According to vdW-DF2, rock-salt MgS (Fm3̄m, #225) has a calculated lowest direct bandgap of 3.47 eV.

When ErFeO3 (Pnma) is measured, the volume is 11.15 Å³/atom (diffraction). At the HSEsol level, ErFeO3 (Pnma) shows an atomic volume of 10.7 Å3/atom.

At the G0W0@r2SCAN, plus r2SCAN's shift by spin-orbit coupling level, AgIn₃K₂Se₆ (C2/c, #15) (on the r2SCAN+rVV10 structure) shows a calculated energy band gap of 2.44 eV.

At the DFT (LDA) level, calcite-type BFeO₃ (remark: without LO-TO splitting) shows a highest optical phonon frequency at Γ of 1239 1/cm.

According to DFT (LDA), ZnCo2O4 (Fd-3m) has a ΔHf of -1.52 eV/atom.

In experiments on SbZn (Pbca), the volume is 24.41 Å³/atom (diffraction). At the LAK level, orthorhombic SbZn shows an atomic volume of 26.5 Å3/atom.

In the lab, Na3Sb (P63/mmc) shows a = 5.36, c = 9.5 Å (α, hexagonal). According to DFT-PBEsol, Na3As-type Na₃Sb has a lattice parameter a of 5.314 Å and a unit cell dimension c of 9.449 Å.

When Fe2LuO4 (R-3m) is measured, the saturation moment per atom is 0.4143 μB (charge-ordered layered rhombohedral-derived, magnetisation). At the r2SCANh level, Fe₂LuO₄ (R3̄m, #166) (remark: in its own antiferromagnetic order) shows a magnetization M of 0.00 μB per atom.

Experimentally, FRb (Fm-3m) has a refractive index of 1.346 (at 10000 nm). According to PBE+D3, B1 FRb (remark: of the electrons alone, at long wavelengths) has a refractive index n of 1.45 and a birefringence magnitude of 0.000.

When ClCrO (Pmmn) is measured, a = 3.179 Å (on the paper's own axes). According to rev-vdW-DF2, ClCrO (Pmmn, #59) has a lattice parameter a of 3.166 Å, a unit-cell edge length b of 3.859 Å and a unit cell dimension c of 7.745 Å.

According to DFT-r2SCAN, cubic O₇P₂Si (Pa3̄, #205) has a highest phonon frequency as q → 0 including the nonanalytic term of 1361 1/cm.

At the RPBE level, stannite Cu₂Se₄SnZn (remark: the same as without the splitting, since it is a metal in RPBE) shows a highest phonon frequency as q → 0 including the nonanalytic term of 206 1/cm.